Computed values

tetragonal SrZnBr$_{4}$ (I4$_{1}$/a) was studied in r2SCAN, where its lattice thermal conductivity along a at 300 K by the Boltzmann equation in r2SCAN equals 0.91 W/(m K), its lattice thermal conductivity along b at 300 K by the Boltzmann equation in r2SCAN equals 0.91 W/(m K), its lattice thermal conductivity along c at 300 K by the Boltzmann equation in r2SCAN equals 0.60 W/(m K), its free path beyond which half of the heat is carried at 300 K by the Boltzmann equation in r2SCAN equals 9.2 nm, its mean lattice thermal conductivity with one isotope of each element at 300 K by the Boltzmann equation in r2SCAN equals 0.81 W/(m K) and its share of the heat-carrying phonons' scattering that is by four-phonon collisions at 300 K by the Boltzmann equation in r2SCAN equals 13.9 %.

chalcopyrite CuGaSe$_{2}$ was studied in r2SCAN, where its lattice thermal conductivity along a at 300 K by the Boltzmann equation in r2SCAN equals 8.09 W/(m K), its lattice thermal conductivity along b at 300 K by the Boltzmann equation in r2SCAN equals 8.09 W/(m K), its lattice thermal conductivity along c at 300 K by the Boltzmann equation in r2SCAN equals 8.73 W/(m K), its free path beyond which half of the heat is carried at 300 K by the Boltzmann equation in r2SCAN equals 296.5 nm, its mean lattice thermal conductivity with one isotope of each element at 300 K by the Boltzmann equation in r2SCAN equals 8.37 W/(m K) and its share of the heat-carrying phonons' scattering that is by four-phonon collisions in r2SCAN at 300 K equals 15.4 %.

chalcopyrite CdSiAs$_{2}$ was studied in r2SCAN+rVV10, where its lattice thermal conductivity along a at 300 K by the Boltzmann equation in r2SCAN equals 7.68 W/(m K), its lattice thermal conductivity along b at 300 K by the Boltzmann equation in r2SCAN equals 7.68 W/(m K), its lattice thermal conductivity along c at 300 K by the Boltzmann equation in r2SCAN equals 6.83 W/(m K), its free path beyond which half of the heat is carried at 300 K by the Boltzmann equation in r2SCAN equals 198.1 nm, its mean lattice thermal conductivity with one isotope of each element at 300 K by the Boltzmann equation in r2SCAN equals 7.50 W/(m K) and its share of the heat-carrying phonons' scattering that is by four-phonon collisions at 300 K by the Boltzmann equation in r2SCAN equals 15.7 %.

Within r2SCAN, hexagonal BaYSi$_{4}$N$_{7}$ (P6$_{3}$mc) is found to have a lattice thermal conductivity along a at 300 K by the Boltzmann equation in r2SCAN of 9.92 W/(m K), a lattice thermal conductivity along b at 300 K by the Boltzmann equation in r2SCAN of 9.92 W/(m K), a lattice thermal conductivity along c at 300 K by the Boltzmann equation in r2SCAN of 11.58 W/(m K), a free path beyond which half of the heat is carried at 300 K by the Boltzmann equation in r2SCAN of 115.2 nm, a mean lattice thermal conductivity with one isotope of each element at 300 K by the Boltzmann equation in r2SCAN of 10.57 W/(m K) and a share of the heat-carrying phonons' scattering that is by four-phonon collisions at 300 K by the Boltzmann equation in r2SCAN of 4.0 %.

cubic Sc$_{4}$C$_{3}$ (I$\bar{4}$3d) was studied in r2SCAN, where its lattice thermal conductivity along a at 300 K by the Boltzmann equation in r2SCAN equals 10.55 W/(m K), its lattice thermal conductivity along b at 300 K by the Boltzmann equation in r2SCAN equals 10.55 W/(m K), its lattice thermal conductivity along c at 300 K by the Boltzmann equation in r2SCAN equals 10.55 W/(m K), its free path beyond which half of the heat is carried at 300 K by the Boltzmann equation in r2SCAN equals 19.4 nm, its share of the heat-carrying phonons' scattering that is by four-phonon collisions at 300 K by the Boltzmann equation in r2SCAN equals 12.0 % and its lattice thermal conductivity in its best direction at 300 K by the Boltzmann equation in r2SCAN equals 10.55 W/(m K).

monoclinic Cu$_{2}$SiTe$_{3}$ (Cc) was studied in r2SCAN+rVV10, where its lattice thermal conductivity along a at 300 K by the Boltzmann equation in r2SCAN equals 7.17 W/(m K), its lattice thermal conductivity along b at 300 K by the Boltzmann equation in r2SCAN equals 6.76 W/(m K), its lattice thermal conductivity along c at 300 K by the Boltzmann equation in r2SCAN equals 6.99 W/(m K), its free path beyond which half of the heat is carried at 300 K by the Boltzmann equation in r2SCAN equals 149.1 nm, its mean lattice thermal conductivity with one isotope of each element at 300 K by the Boltzmann equation in r2SCAN equals 7.06 W/(m K) and its share of the heat-carrying phonons' scattering that is by four-phonon collisions at 300 K by the Boltzmann equation in r2SCAN equals 13.2 %.

monoclinic CaSeO$_{3}$ (P2$_{1}$/c) was studied in r2SCAN, where its lattice thermal conductivity along a at 300 K by the Boltzmann equation in r2SCAN equals 2.19 W/(m K), its lattice thermal conductivity along b at 300 K by the Boltzmann equation in r2SCAN equals 3.39 W/(m K), its lattice thermal conductivity along c at 300 K by the Boltzmann equation in r2SCAN equals 3.06 W/(m K), its free path beyond which half of the heat is carried at 300 K by the Boltzmann equation in r2SCAN equals 16.7 nm, its mean lattice thermal conductivity with one isotope of each element at 300 K by the Boltzmann equation in r2SCAN equals 2.94 W/(m K) and its share of the heat-carrying phonons' scattering that is by four-phonon collisions at 300 K by the Boltzmann equation in r2SCAN equals 9.8 %.

Within r2SCAN, Pb2Lu2O7 (Fd-3m) is found to have a lattice thermal conductivity along a at 300 K by the Boltzmann equation in r2SCAN of 2.72 W/(m K), a lattice thermal conductivity along b at 300 K by the Boltzmann equation in r2SCAN of 2.72 W/(m K), a lattice thermal conductivity along c at 300 K by the Boltzmann equation in r2SCAN of 2.72 W/(m K), a free path beyond which half of the heat is carried at 300 K by the Boltzmann equation in r2SCAN of 35.4 nm, a mean lattice thermal conductivity with one isotope of each element at 300 K by the Boltzmann equation in r2SCAN of 2.72 W/(m K) and a share of the heat-carrying phonons' scattering that is by four-phonon collisions at 300 K by the Boltzmann equation in r2SCAN of 10.1 %.

stibioclaudetite (SbAsO$_{3}$) (P2$_{1}$/c) was studied in r2SCAN+rVV10, where its lattice thermal conductivity along a at 300 K by the Boltzmann equation in r2SCAN equals 3.51 W/(m K), its lattice thermal conductivity along b at 300 K by the Boltzmann equation in r2SCAN equals 1.39 W/(m K), its lattice thermal conductivity along c at 300 K by the Boltzmann equation in r2SCAN equals 2.94 W/(m K), its free path beyond which half of the heat is carried at 300 K by the Boltzmann equation in r2SCAN equals 14.8 nm, its mean lattice thermal conductivity with one isotope of each element at 300 K by the Boltzmann equation in r2SCAN equals 2.33 W/(m K) and its share of the heat-carrying phonons' scattering that is by four-phonon collisions at 300 K by the Boltzmann equation in r2SCAN equals 15.2 %.

Within r2SCAN, monoclinic Cu$_{2}$CdSnTeS$_{3}$ (Cm) is found to have a lattice thermal conductivity along a at 300 K by the Boltzmann equation in r2SCAN of 4.68 W/(m K), a lattice thermal conductivity along b at 300 K by the Boltzmann equation in r2SCAN of 4.74 W/(m K), a lattice thermal conductivity along c at 300 K by the Boltzmann equation in r2SCAN of 4.22 W/(m K), a free path beyond which half of the heat is carried at 300 K by the Boltzmann equation in r2SCAN of 114.3 nm, a mean lattice thermal conductivity with one isotope of each element at 300 K by the Boltzmann equation in r2SCAN of 4.51 W/(m K) and a share of the heat-carrying phonons' scattering that is by four-phonon collisions at 300 K by the Boltzmann equation in r2SCAN of 18.0 %.

cubic ordered In$_{0.75}$Ga$_{0.25}$P (P$\bar{4}$3m) was studied in r2SCAN, where its lattice thermal conductivity along a at 300 K by the Boltzmann equation in r2SCAN equals 48.95 W/(m K), its lattice thermal conductivity along b at 300 K by the Boltzmann equation in r2SCAN equals 48.95 W/(m K), its lattice thermal conductivity along c at 300 K by the Boltzmann equation in r2SCAN equals 48.95 W/(m K), its free path beyond which half of the heat is carried at 300 K by the Boltzmann equation in r2SCAN equals 520.4 nm, its mean lattice thermal conductivity with one isotope of each element at 300 K by the Boltzmann equation in r2SCAN equals 49.73 W/(m K) and its share of the heat-carrying phonons' scattering that is by four-phonon collisions at 300 K by the Boltzmann equation in r2SCAN equals 26.0 %.

hexagonal CaCd$_{7}$O$_{8}$ (P$\bar{6}$m2) was studied in r2SCAN, where its lattice thermal conductivity along a at 300 K by the Boltzmann equation in r2SCAN equals 7.86 W/(m K), its lattice thermal conductivity along b at 300 K by the Boltzmann equation in r2SCAN equals 7.86 W/(m K), its lattice thermal conductivity along c at 300 K by the Boltzmann equation in r2SCAN equals 17.93 W/(m K), its free path beyond which half of the heat is carried at 300 K by the Boltzmann equation in r2SCAN equals 75.5 nm, its mean lattice thermal conductivity with one isotope of each element at 300 K by the Boltzmann equation in r2SCAN equals 11.41 W/(m K) and its share of the heat-carrying phonons' scattering that is by four-phonon collisions at 300 K by the Boltzmann equation in r2SCAN equals 14.2 %.

trigonal BaZnO$_{2}$ (P3$_{1}$21) was studied in r2SCAN, where its lattice thermal conductivity along a at 300 K by the Boltzmann equation in r2SCAN equals 2.74 W/(m K), its lattice thermal conductivity along b at 300 K by the Boltzmann equation in r2SCAN equals 2.74 W/(m K), its lattice thermal conductivity along c at 300 K by the Boltzmann equation in r2SCAN equals 3.17 W/(m K), its free path beyond which half of the heat is carried at 300 K by the Boltzmann equation in r2SCAN equals 42.2 nm, its mean lattice thermal conductivity with one isotope of each element at 300 K by the Boltzmann equation in r2SCAN equals 2.89 W/(m K) and its share of the heat-carrying phonons' scattering that is by four-phonon collisions at 300 K by the Boltzmann equation in r2SCAN equals 10.0 %.

MgIn2GeN4 (I-42m) was studied in r2SCAN+rVV10, where its lattice thermal conductivity along a at 300 K by the Boltzmann equation in r2SCAN equals 65.85 W/(m K), its lattice thermal conductivity along b at 300 K by the Boltzmann equation in r2SCAN equals 65.85 W/(m K), its lattice thermal conductivity along c at 300 K by the Boltzmann equation in r2SCAN equals 60.10 W/(m K), its free path beyond which half of the heat is carried at 300 K by the Boltzmann equation in r2SCAN equals 277.3 nm, its mean lattice thermal conductivity with one isotope of each element at 300 K by the Boltzmann equation in r2SCAN equals 66.55 W/(m K) and its share of the heat-carrying phonons' scattering that is by four-phonon collisions at 300 K by the Boltzmann equation in r2SCAN equals 4.1 %.

Within r2SCAN, monoclinic Er$_{2}$SiO$_{5}$ (P2$_{1}$/c) is found to have a lattice thermal conductivity along a at 300 K by the Boltzmann equation in r2SCAN of 2.13 W/(m K), a lattice thermal conductivity along b at 300 K by the Boltzmann equation in r2SCAN of 3.03 W/(m K), a lattice thermal conductivity along c at 300 K by the Boltzmann equation in r2SCAN of 3.20 W/(m K), a free path beyond which half of the heat is carried at 300 K by the Boltzmann equation in r2SCAN of 19.8 nm, a mean lattice thermal conductivity with one isotope of each element at 300 K by the Boltzmann equation in r2SCAN of 2.72 W/(m K) and a share of the heat-carrying phonons' scattering that is by four-phonon collisions at 300 K by the Boltzmann equation in r2SCAN of 10.5 %. As measured, Er2SiO5 (C2/c) has a thermal conductivity of 1.3 W/(m K) (polycrystal, 295 K, hot disk) and a thermal conductivity of 2.7 W/(m K) (polycrystal, 295 K, approximate measured value quoted from Tian 2016).

Within r2SCAN+rVV10, chalcopyrite MgGeP$_{2}$ is found to have a lattice thermal conductivity along a at 300 K by the Boltzmann equation in r2SCAN of 21.69 W/(m K), a lattice thermal conductivity along b at 300 K by the Boltzmann equation in r2SCAN of 21.69 W/(m K), a lattice thermal conductivity along c at 300 K by the Boltzmann equation in r2SCAN of 24.85 W/(m K), a free path beyond which half of the heat is carried at 300 K by the Boltzmann equation in r2SCAN of 186.1 nm, a mean lattice thermal conductivity with one isotope of each element at 300 K by the Boltzmann equation in r2SCAN of 23.94 W/(m K) and a share of the heat-carrying phonons' scattering that is by four-phonon collisions at 300 K by the Boltzmann equation in r2SCAN of 6.9 %.

Within r2SCAN, orthorhombic Cd$_{2}$SnO$_{4}$ (Pbam) is found to have a lattice thermal conductivity along a at 300 K by the Boltzmann equation in r2SCAN of 6.08 W/(m K), a lattice thermal conductivity along b at 300 K by the Boltzmann equation in r2SCAN of 5.35 W/(m K), a lattice thermal conductivity along c at 300 K by the Boltzmann equation in r2SCAN of 9.54 W/(m K), a free path beyond which half of the heat is carried at 300 K by the Boltzmann equation in r2SCAN of 32.1 nm, a mean lattice thermal conductivity with one isotope of each element at 300 K by the Boltzmann equation in r2SCAN of 7.07 W/(m K) and a share of the heat-carrying phonons' scattering that is by four-phonon collisions at 300 K by the Boltzmann equation in r2SCAN of 6.0 %.

Within r2SCAN, CsGaS$_{2}$-mC16 is found to have a lattice thermal conductivity along a at 300 K by the Boltzmann equation in r2SCAN of 0.94 W/(m K), a lattice thermal conductivity along b at 300 K by the Boltzmann equation in r2SCAN of 0.47 W/(m K), a lattice thermal conductivity along c at 300 K by the Boltzmann equation in r2SCAN of 3.56 W/(m K), a free path beyond which half of the heat is carried at 300 K by the Boltzmann equation in r2SCAN of 8.6 nm, a mean lattice thermal conductivity with one isotope of each element at 300 K by the Boltzmann equation in r2SCAN of 1.56 W/(m K) and a share of the heat-carrying phonons' scattering that is by four-phonon collisions at 300 K by the Boltzmann equation in r2SCAN of 22.0 %.

chalcopyrite ZnSnSb$_{2}$ was studied in r2SCAN+rVV10, where its lattice thermal conductivity along a at 300 K by the Boltzmann equation in r2SCAN equals 12.60 W/(m K), its lattice thermal conductivity along b at 300 K by the Boltzmann equation in r2SCAN equals 12.60 W/(m K), its lattice thermal conductivity along c at 300 K by the Boltzmann equation in r2SCAN equals 12.00 W/(m K), its free path beyond which half of the heat is carried at 300 K by the Boltzmann equation in r2SCAN equals 183.9 nm, its mean lattice thermal conductivity with one isotope of each element at 300 K by the Boltzmann equation in r2SCAN equals 12.67 W/(m K) and its share of the heat-carrying phonons' scattering that is by four-phonon collisions at 300 K by the Boltzmann equation in r2SCAN equals 15.0 %. Experimentally, ZnSnSb2 (I-42d) has a thermal conductivity of 4.1 W/(m K) (polycrystal, 85% dense, 295 K, less the electrons' part, laser flash).

Within r2SCAN+rVV10, orthorhombic AgInSnS$_{4}$ (Imma) is found to have a lattice thermal conductivity along a at 300 K by the Boltzmann equation in r2SCAN of 2.48 W/(m K), a lattice thermal conductivity along b at 300 K by the Boltzmann equation in r2SCAN of 2.05 W/(m K), a lattice thermal conductivity along c at 300 K by the Boltzmann equation in r2SCAN of 2.59 W/(m K), a free path beyond which half of the heat is carried at 300 K by the Boltzmann equation in r2SCAN of 53.7 nm, a mean lattice thermal conductivity with one isotope of each element at 300 K by the Boltzmann equation in r2SCAN of 2.38 W/(m K) and a share of the heat-carrying phonons' scattering that is by four-phonon collisions at 300 K by the Boltzmann equation in r2SCAN of 9.6 %.

Within r2SCAN, monoclinic Ga$_{8}$O$_{5}$(BO$_{4}$)(BO$_{3}$)$_{3}$ (Cm) is found to have a lattice thermal conductivity along a at 300 K by the Boltzmann equation in r2SCAN of 4.74 W/(m K), a lattice thermal conductivity along b at 300 K by the Boltzmann equation in r2SCAN of 7.26 W/(m K), a lattice thermal conductivity along c at 300 K by the Boltzmann equation in r2SCAN of 4.38 W/(m K), a free path beyond which half of the heat is carried at 300 K by the Boltzmann equation in r2SCAN of 52.5 nm, a mean lattice thermal conductivity with one isotope of each element at 300 K by the Boltzmann equation in r2SCAN of 5.36 W/(m K) and a share of the heat-carrying phonons' scattering that is by four-phonon collisions at 300 K by the Boltzmann equation in r2SCAN of 7.2 %.

monoclinic MnAs$_{2}$S$_{4}$ (C2/m) was studied in r2SCAN+rVV10 (remark: without scattering by spins), where its lattice thermal conductivity along a at 300 K by the Boltzmann equation in r2SCAN equals 1.76 W/(m K), its lattice thermal conductivity along b at 300 K by the Boltzmann equation in r2SCAN equals 4.00 W/(m K), its lattice thermal conductivity along c at 300 K by the Boltzmann equation in r2SCAN equals 0.90 W/(m K), its mean lattice thermal conductivity with one isotope of each element at 300 K by the Boltzmann equation in r2SCAN equals 2.15 W/(m K) and its lattice thermal conductivity in its best direction at 300 K by the Boltzmann equation in r2SCAN equals 4.00 W/(m K).

cristobalite-type BPO4 (I-4) was studied in r2SCAN, where its lattice thermal conductivity along a at 300 K by the Boltzmann equation in r2SCAN equals 55.01 W/(m K), its lattice thermal conductivity along b at 300 K by the Boltzmann equation in r2SCAN equals 55.01 W/(m K), its lattice thermal conductivity along c at 300 K by the Boltzmann equation in r2SCAN equals 47.90 W/(m K), its free path beyond which half of the heat is carried at 300 K by the Boltzmann equation in r2SCAN equals 49.9 nm, its mean lattice thermal conductivity with one isotope of each element at 300 K by the Boltzmann equation in r2SCAN equals 52.89 W/(m K) and its share of the heat-carrying phonons' scattering that is by four-phonon collisions at 300 K by the Boltzmann equation in r2SCAN equals 8.5 %.

Within r2SCAN, FeSi-type OsSi (P213) is found to have a lattice thermal conductivity along a at 300 K by the Boltzmann equation in r2SCAN of 17.08 W/(m K), a lattice thermal conductivity along b at 300 K by the Boltzmann equation in r2SCAN of 17.08 W/(m K), a lattice thermal conductivity along c at 300 K by the Boltzmann equation in r2SCAN of 17.08 W/(m K), a free path beyond which half of the heat is carried at 300 K by the Boltzmann equation in r2SCAN of 50.6 nm, a mean lattice thermal conductivity with one isotope of each element at 300 K by the Boltzmann equation in r2SCAN of 17.37 W/(m K) and a share of the heat-carrying phonons' scattering that is by four-phonon collisions at 300 K by the Boltzmann equation in r2SCAN of 5.5 %.

Within r2SCAN+rVV10, trigonal Li$_{2}$HfP$_{2}$ (P$\bar{3}$m1) (remark: without scattering by electrons) is found to have a lattice thermal conductivity along a at 300 K by the Boltzmann equation in r2SCAN of 9.64 W/(m K), a lattice thermal conductivity along b at 300 K by the Boltzmann equation in r2SCAN of 9.64 W/(m K), a lattice thermal conductivity along c at 300 K by the Boltzmann equation in r2SCAN of 5.46 W/(m K), a mean lattice thermal conductivity with one isotope of each element at 300 K by the Boltzmann equation in r2SCAN of 8.36 W/(m K) and a lattice thermal conductivity in its best direction at 300 K by the Boltzmann equation in r2SCAN of 9.64 W/(m K).

Within r2SCAN+rVV10, monoclinic Bi$_{2}$AsS$_{2}$ (C2/m) is found to have a lattice thermal conductivity along a at 300 K by the Boltzmann equation in r2SCAN of 1.18 W/(m K), a lattice thermal conductivity along b at 300 K by the Boltzmann equation in r2SCAN of 3.49 W/(m K), a lattice thermal conductivity along c at 300 K by the Boltzmann equation in r2SCAN of 1.31 W/(m K), a free path beyond which half of the heat is carried at 300 K by the Boltzmann equation in r2SCAN of 24.2 nm, a mean lattice thermal conductivity with one isotope of each element at 300 K by the Boltzmann equation in r2SCAN of 2.01 W/(m K) and a share of the heat-carrying phonons' scattering that is by four-phonon collisions at 300 K by the Boltzmann equation in r2SCAN of 12.1 %.

Cu2Al2TeS3 (C2) was studied in r2SCAN, where its lattice thermal conductivity along a at 300 K by the Boltzmann equation in r2SCAN equals 6.31 W/(m K), its lattice thermal conductivity along b at 300 K by the Boltzmann equation in r2SCAN equals 5.00 W/(m K), its lattice thermal conductivity along c at 300 K by the Boltzmann equation in r2SCAN equals 5.92 W/(m K), its free path beyond which half of the heat is carried at 300 K by the Boltzmann equation in r2SCAN equals 165.9 nm, its mean lattice thermal conductivity with one isotope of each element at 300 K by the Boltzmann equation in r2SCAN equals 5.77 W/(m K) and its share of the heat-carrying phonons' scattering that is by four-phonon collisions at 300 K by the Boltzmann equation in r2SCAN equals 12.7 %.

Within r2SCAN+rVV10, tetragonal LiCuIn$_{2}$Te$_{4}$ (I$\bar{4}$) is found to have a lattice thermal conductivity along a at 300 K by the Boltzmann equation in r2SCAN of 5.45 W/(m K), a lattice thermal conductivity along b at 300 K by the Boltzmann equation in r2SCAN of 5.45 W/(m K), a lattice thermal conductivity along c at 300 K by the Boltzmann equation in r2SCAN of 5.47 W/(m K), a free path beyond which half of the heat is carried at 300 K by the Boltzmann equation in r2SCAN of 145.9 nm, a mean lattice thermal conductivity with one isotope of each element at 300 K by the Boltzmann equation in r2SCAN of 5.53 W/(m K) and a share of the heat-carrying phonons' scattering that is by four-phonon collisions in r2SCAN with dispersion forces at 300 K of 21.6 %.

Within r2SCAN, AgScO2 (P63/mmc) is found to have a lattice thermal conductivity along a at 300 K by the Boltzmann equation in r2SCAN of 20.76 W/(m K), a lattice thermal conductivity along b at 300 K by the Boltzmann equation in r2SCAN of 20.76 W/(m K), a lattice thermal conductivity along c at 300 K by the Boltzmann equation in r2SCAN of 33.60 W/(m K), a free path beyond which half of the heat is carried at 300 K by the Boltzmann equation in r2SCAN of 54.3 nm, a mean lattice thermal conductivity with one isotope of each element at 300 K by the Boltzmann equation in r2SCAN of 25.17 W/(m K) and a share of the heat-carrying phonons' scattering that is by four-phonon collisions at 300 K by the Boltzmann equation in r2SCAN of 12.8 %.

Within r2SCAN, CuAu-I In$_{0.5}$Al$_{0.5}$As is found to have a lattice thermal conductivity along a at 300 K by the Boltzmann equation in r2SCAN of 27.92 W/(m K), a lattice thermal conductivity along b at 300 K by the Boltzmann equation in r2SCAN of 27.92 W/(m K), a lattice thermal conductivity along c at 300 K by the Boltzmann equation in r2SCAN of 20.48 W/(m K), a free path beyond which half of the heat is carried at 300 K by the Boltzmann equation in r2SCAN of 209.9 nm, a mean lattice thermal conductivity with one isotope of each element at 300 K by the Boltzmann equation in r2SCAN of 25.50 W/(m K) and a share of the heat-carrying phonons' scattering that is by four-phonon collisions at 300 K by the Boltzmann equation in r2SCAN of 13.6 %.

Within r2SCAN, corundum (Al$_{2}$O$_{3}$) is found to have a lattice thermal conductivity along a at 300 K by the Boltzmann equation in r2SCAN of 34.64 W/(m K), a lattice thermal conductivity along b at 300 K by the Boltzmann equation in r2SCAN of 34.64 W/(m K), a lattice thermal conductivity along c at 300 K by the Boltzmann equation in r2SCAN of 38.14 W/(m K), a free path beyond which half of the heat is carried at 300 K by the Boltzmann equation in r2SCAN of 49.9 nm, a mean lattice thermal conductivity with one isotope of each element at 300 K by the Boltzmann equation in r2SCAN of 35.86 W/(m K) and a share of the heat-carrying phonons' scattering that is by four-phonon collisions at 300 K by the Boltzmann equation in r2SCAN of 3.2 %. Experiment gives it a thermal conductivity of 35.6 W/(m K) (in the basal plane, 295 K, laser flash) and a thermal conductivity of 0.33 W/(cm K) (corundum, along c, 298 K).

Within r2SCAN, rhombohedral Ho$_{3}$ScO$_{6}$ (R$\bar{3}$) is found to have a lattice thermal conductivity along a at 300 K by the Boltzmann equation in r2SCAN of 12.94 W/(m K), a lattice thermal conductivity along b at 300 K by the Boltzmann equation in r2SCAN of 12.94 W/(m K), a lattice thermal conductivity along c at 300 K by the Boltzmann equation in r2SCAN of 11.35 W/(m K), a free path beyond which half of the heat is carried at 300 K by the Boltzmann equation in r2SCAN of 135.0 nm, a mean lattice thermal conductivity with one isotope of each element at 300 K by the Boltzmann equation in r2SCAN of 12.41 W/(m K) and a share of the heat-carrying phonons' scattering that is by four-phonon collisions at 300 K by the Boltzmann equation in r2SCAN of 2.0 %.